Task: estimate the PBEsol result for Ga2TiO5 (space group Cmcm).
Answer: formation energy -2.38 eV/atom

Q: What does HSE06 give for B2PSb (space group I-42d)?
A: The V/N is 14.3 A^3/atom.

Task: estimate the r²SCAN result for TiNiAl6 (space group C2).
Answer: formation energy -0.31 eV/atom

Q: What does PET-OMat-S (machine-learned potential) give for cubic K2SnCl6?
A: The V/N is 30.0 A^3/atom.
In experiments on it, the volume is 27.45 Å³/atom (diffraction).

Q: What does r²SCAN give for Na2CuSbS4 (space group I-42m)?
A: The V/N is 24.3 A^3/atom.

Q: What does v2-sregTM give for ordered Sn0.5Ge1.5Pb3 (space group I-4m2) ((001) in-plane biaxial strain of +3%, no out-of-plane cell relaxation)?
A: The calculated E_g is 0.00 eV.

Task: estimate the mTASK result for MgMnMo2O8 (space group P2) (-0.5% biaxial strain in the (010) plane).
Answer: maximum local spin moment 4.600 μ_B

Q: What does PBEsol give for Co2AgCu2 (space group I4mm)?
A: The calculated E_g is 0.00 eV.

Q: What does TASK give for CaPb2S3 (space group I4/mmm)?
A: The electron effective mass m* is 0.26 mₑ.

Task: estimate the PBEsol result for BaAuNiF6 (space group C2).
Answer: maximum local spin moment 1.556 μ_B

Q: What does SCAN+rVV10 give for Ni2CuSn (space group P4/mmm)?
A: The formation energy is -0.09 eV/atom.

Q: What does HSE03 give for MnCo2Pd9 (space group P4/mmm) (at the lattice parameters of MnCo2Ni9)?
A: The calculated E_g is 0.00 eV.

Task: estimate the PET-OMat-S (machine-learned potential) result for Fe4Pt3Ni (space group Pmmm).
Answer: K_0 168 GPa

Q: What does PET-OMat-S (machine-learned potential) give for TaTi5Pt2 (space group P-4m2)?
A: The formation energy is -0.63 eV/atom.

Task: estimate the PBEsol result for TiNbGa2As2 (space group P4mm).
Answer: density of states within about 0.2 eV of the Fermi energy 0.485 states/eV per atom, G_H 66.00 GPa, modulus of elasticity (Hill average) 169.4 GPa, elastic modulus C11 214.7 GPa, elastic modulus C12 113.2 GPa and elastic modulus C13 74.04 GPa

Q: What does HSE06 give for TiV2C2 (space group Immm) (remark: without LO-TO splitting)?
A: The top zone-centre optical mode is 714 1/cm.

Q: What does PBEsol give for RbRhSe2 (space group R-3m)?
A: The formation energy is -0.71 eV/atom.

Q: What does HSE06 give for CuAl2 (space group I4/mmm)?
A: The V/N is 14.6 A^3/atom.
Experiment gives CuAl2 (I4/mcm) a volume of 14.96 Å³/atom (diffraction).

Q: What does r²SCAN give for NiCo6Ge (space group P-6m2) ((0001)-plane biaxial strain: +1.5%)?
A: The V/N is 11.2 A^3/atom.

Q: What does LAK give for Au2CdGeS4 (space group Pmn2_1)?
A: The calculated lowest direct bandgap is 1.910 eV.

Q: What does r²SCAN+rVV10 give for C10H7F2N3O (space group P-1) (pressurized to 2 GPa) (remark: doubtful)?
A: The hole effective mass (harmonic mean over directions) is 1.842 mₑ.

Q: What does MACE-MPA-0 (machine-learned potential) give for CaZn3In (space group I4mm) ((100)-plane biaxial strain: -2%)?
A: The energy difference ΔE with respect to the unstrained lattice is 4.219 meV atom⁻¹ and the mean in-plane stress (negative in compression) is -1.587 GPa.

Q: What does PBEsol+DMFT give for LiZr2Mo (space group P4/mmm)?
A: The largest long-lived d-shell local moment in the paramagnetic state is 0.128 μ_B, the maximum short-time (τ = 0) d-shell moment is 1.726 μ_B and the quasiparticle mass enhancement is 1.041.

Q: What does PET-OMat-S (machine-learned potential) give for Sc2TeS (space group R3m) (+2% biaxial strain in the (10-10) plane)?
A: The energy difference ΔE with respect to the unstrained lattice is 8.476 meV atom⁻¹ and the mean in-plane stress (negative in compression) is 3.032 GPa.

Task: estimate the PBEsol result for Tl2Al2Se3S (space group Pm).
Answer: V/N 29.5 A^3/atom

Q: What does HSE06 give for MoNi7 (space group P-6m2) ((0001) in-plane biaxial strain of +1%, no out-of-plane cell relaxation)?
A: The calculated E_g is 0.00 eV.

Q: What does PBEsol give for VSe (space group P6_3/mmc) ((10-10)-plane biaxial strain: -2.4%) (remark: not the ground state)?
A: The V/N is 16.3 A^3/atom.
In experiments on unstrained VSe (P63/mmc), the volume is 16.59 Å³/atom (diffraction).

Q: What does r²SCAN give for Ti4CrMoNi2 (space group P4/mmm) (remark: doubtful: the cells may be in different spin or electronic states, so their differences needn't come from the stated change)?
A: The elastic modulus C33 is 286.8 GPa and the elastic modulus C44 is 48.23 GPa.

Q: What does r²SCAN give for AgGa2PSe2 (space group I-4m2)?
A: The threshold energy for strong absorption (10 per micrometer) is 2.434 eV, the reflectance (589 nm) is 26.81 %, the index of refraction at 589 nm is 3.104, the k at 589 nm is 0.346, the index of refraction at 193 nm is 2.118 and the k at 193 nm is 2.190.

Task: estimate the BEEF-vdW result for Co4Pd3 (space group C2/m) (spins ferromagnetic).
Answer: density of states within about 0.2 eV of the Fermi energy 0.928 states/eV per atom, near-E_F spin polarization -73.08 % and maximum local spin moment 1.817 μ_B

Task: estimate the AM05 result for Na2AlGaSSe3 (space group P1) (at the lattice parameters of Cu2AlGaSSe3).
Answer: electron effective mass m* 0.25 mₑ

Q: What does r²SCAN give for brannerite-type ZnV2O6 (space group C2/m) (under uniaxial strain of +2% in the [001] direction) (remark: doubtful)?
A: The electron effective mass m* is 1.92 mₑ.